Within DFT (PBEsol), ordered Ba₀.₅Sr₀.₅TiO₃ (P4/mmm) (-1% (110) biaxial strain) is found to have a volume of 12.1 Å^3/atom.
Cs₂Ag₃CrO₄ (Ibam) was studied in PBE+U, where its volume equals 21.7 Å^3/atom.
Within PET-OMat-S (machine-learned potential), NiCuAl (I4mm) is found to have a volume of 12.1 Å^3/atom.
Within DFT (PBEsol), SrCa3Zn2As4 (Amm2) is found to have a volume of 28.2 Å^3/atom.
Within r2SCAN meta-GGA, PbTiO₂Te (I4mm) (P = 20 GPa) is found to have a volume of 14.9 Å^3/atom.
zinc-blende gallium(III) nitride (F-43m) (P = 4 GPa) was studied in DFT (PBEsol), where its volume equals 11.1 Å^3/atom. When GaN (P63mc) at ambient pressure is measured, the volume is 11.52 Å³/atom (diffraction).
ZrNb₄C₂N₃ (R3m) (-1.6% (0001) biaxial strain) was studied in PET-MAD-S 1.6 (machine-learned potential), where its volume equals 11.3 Å^3/atom.
Within TPSS, B2AlP2As (P3m1) (-1.2% uniaxial strain along [0001]) is found to have a volume of 15.2 Å^3/atom.
Ni₂AlO₄ (Fd-3m) was studied in PBE+U, where its volume equals 9.9 Å^3/atom.
La₅N₄Sb (C2/m) (-1% (010) biaxial strain) was studied in PET-OMat-S (machine-learned potential), where its volume equals 22.5 Å^3/atom.
Within DFT (PBEsol), wurtzite magnesia (uniaxial strain ∥ [11-20]: -0.8%) is found to have a volume of 11.8 Å^3/atom. As measured, unstrained MgO (Fm-3m) has a volume of 9.35 Å³/atom (300 K, diffraction).
LaMnAsBi (I4/mmm) was studied in DFT (PBE), where its volume equals 24.7 Å^3/atom.
Within GFN1-xTB (tight binding), Ga₃AlNAs₃ (Pm) is found to have a volume of 20.2 Å^3/atom.
Within MACE-MPA-0+D3(BJ) (machine-learned potential), LaBiAl₂O₆ (R32) is found to have a volume of 11.0 Å^3/atom.
SrCaO2 (R-3m) (at 6 GPa) was studied in rigid-ion Morse (force field), where its volume equals 14.4 Å^3/atom.
Within PET-OMat-S (machine-learned potential), Zr₂NbN₃ (Cmmm) is found to have a volume of 11.8 Å^3/atom.
Within DFT (PBEsol), Pd₂NiGe₂Si (P-4m2) (-2.4% (001) biaxial strain) is found to have a volume of 14.1 Å^3/atom.
TaNb3N4 (C2/m) was studied in PET-OMat-S (machine-learned potential), where its volume equals 11.0 Å^3/atom.
Within DFT (PBE), ordered InGa₀.₅Al₀.₅O₃ (P-6m2) (uniaxial strain ∥ [0001]: +3%) is found to have a volume of 11.7 Å^3/atom.
cubic aluminium phosphide (uniaxial strain ∥ [110]: -1.6%) was studied in r2SCAN meta-GGA, where its volume equals 20.4 Å^3/atom.
Within TPSS, Nb₂SiN (P4/mmm) is found to have a volume of 14.0 Å^3/atom.
Within DFT (PBEsol), Ni₃As (P6₃/mmc) is found to have a volume of 11.1 Å^3/atom.
Si₈CGe₇ (C2) (+1.5% (001) biaxial strain) was studied in PET-MAD-S 1.6 (machine-learned potential), where its volume equals 19.9 Å^3/atom.
ordered Ga₀.₇₅Al₀.₂₅N (Cm) was studied in revPBE, where its volume equals 12.0 Å^3/atom.
Within r2SCAN+D3(BJ), ordered In₀.₁₂₅Ga₀.₈₇₅Se (P3m1) is found to have a volume of 25.1 Å^3/atom.
Within DFT (PBEsol), TaTiSi₂ (R-3m) (-3% (0001) biaxial strain) is found to have a volume of 16.0 Å^3/atom.
Within DFT (PBE), Mn₃Ir (P6₃/mmc) is found to have a volume of 11.7 Å^3/atom.
Within PET-MAD-S 1.6 (machine-learned potential), GeSi₂O₆ (C222) (uniaxial strain ∥ [001]: +3%) is found to have a volume of 14.6 Å^3/atom.
Within PET-OMat-S+D3(BJ) (machine-learned potential), vacancy-ordered double perovskite cesium titanium(IV) chloride is found to have a volume of 30.0 Å^3/atom. In the lab, Cs2TiCl6 (Fm-3m) shows a volume of 29.64 Å³/atom (diffraction).
HgBi3 (I4/mmm) was studied in DFT (PBE), where its volume equals 30.4 Å^3/atom.
Within DFT (PBEsol), PdNiGe (P4/nmm) (+1.5% (001) biaxial strain) is found to have a volume of 13.5 Å^3/atom.
Within DFT (PBE), ordered Sn₀.₂₅Ge₀.₇₅Te (Cmmm) is found to have a volume of 28.3 Å^3/atom.